Calculated properties

compound & space group & system & functional & volume per atom [Å³ per atom] & observed \\
\hline
SrYCu4 & C2/m & - & r²SCAN & 19.2 & - \\
NiSn(BO3)2 & R-3 & - & r²SCAN & 9.4 & - \\
TlTcO4 & I41/a & - & r2SCAN+rVV10 & 17.2 & - \\
CaNi$_3$O$_7$ & R$\bar{3}$, #148 & - & r2SCAN+U+rVV10 & 11.1 & - \\
Co$_2$Ga$_4$O$_9$ & C2/m, #12 & - & r2SCAN+U & 10.0 & - \\
Pd2Cu10AgAu11 & P4/mmm & - & r²SCAN & 14.8 & - \\
Mg3CdO4 & Pm-3m & - & r²SCAN & 10.5 & - \\
K2MgGe & P21/m & no spin & r²SCAN & 34.5 & - \\
NaSr4SnSe4 & P-4 & - & r²SCAN & 30.9 & - \\
LuAg4Sc3S8 & P3m1 & - & r²SCAN & 21.3 & - \\
LiAlF$_4$ (lithium tetrafluoroaluminate) & P2$_1$/c, #14 & - & r²SCAN & 9.7 & - \\
Zn$_4$Be$_{12}$PoSe$_{15}$ & R3m, #160 & treated as non-magnetic & r2SCANh & 18.9 & - \\
Ba$_6$RuSb$_2$ & Fm$\bar{3}$m, #225 & - & r2SCAN+rVV10 & 38.5 & - \\
RbZr$_4$O$_2$N$_3$ & R$\bar{3}$m, #166 & - & r²SCAN & 13.3 & - \\
Ru$_2$Pt & P$\bar{3}$m1, #164 & - & r²SCAN & 14.2 & - \\
FrGeCl$_3$ & Pm$\bar{3}$m, #221 & - & r2SCAN+rVV10 & 29.1 & - \\
BaLa$_2$SiO$_3$N$_2$ & P4/mbm, #127 & - & r2SCAN+rVV10 & 14.8 & - \\
K$_2$Na$_2$TlHg$_2$VS$_8$ & P222, #16 & - & r2SCAN+rVV10 & 25.9 & - \\
SrLaPrCo$_2$ThO$_8$ & Cm, #8 & - & HSE06 & 14.0 & - \\
Ni$_2$Cd$_3$Ge & Fd$\bar{3}$m, #227 & - & r²SCAN & 15.7 & - \\
NiAuBe & P4mm, #99 & - & r2SCAN+rVV10 & 11.7 & - \\
Ba$_4$Mn$_3$Ti(P$_2$O$_7$)$_4$ & P1, #1 & - & r2SCAN+U & 13.2 & - \\
LaAlN2 & Pna21 & - & r²SCAN & 15.0 & - \\
molybdenum trioxide-II & P2$_1$/m, #11 & - & PBEsol & 13.8 & MoO3 (Pnma): volume = 12.69 Å³/atom (diffraction) \\